First-principles data

compound	space group	case	expt.	method	remark	result
stannic sulfide (SnS2)	No. 166	in the ZrS2 lattice	unstrained SnS2 (P-3m1): highest zone-centre phonon 339 cm⁻¹ (single crystal, room-temperature far-infrared reflectivity)	r²SCAN+rVV10	without LO-TO splitting	highest phonon wavenumber at q = 0 (without LO–TO splitting) 341 1/cm
Fr2BaCl4	No. 139	-	-	r²SCAN+SOC	doubtful	m_h* (harmonic average over directions) 2.377 m_0
MgTaIr2	No. 123	-	-	OFR2	-	D(E) averaged from about 0.2 eV below to about 0.2 eV above E_F 0.554 states/eV per atom; mean magnitude of the group velocity on the Fermi surface 5.827 10⁵ m/s
Ga3AlN2SbP	No. 8	-	-	PBEsol	doubtful: the cell and its end members may not have kept one structure	formation energy referenced to the Cmm2 phases of Ga3AlN2P2 and Ga3AlN2Sb2 72.58 meV/atom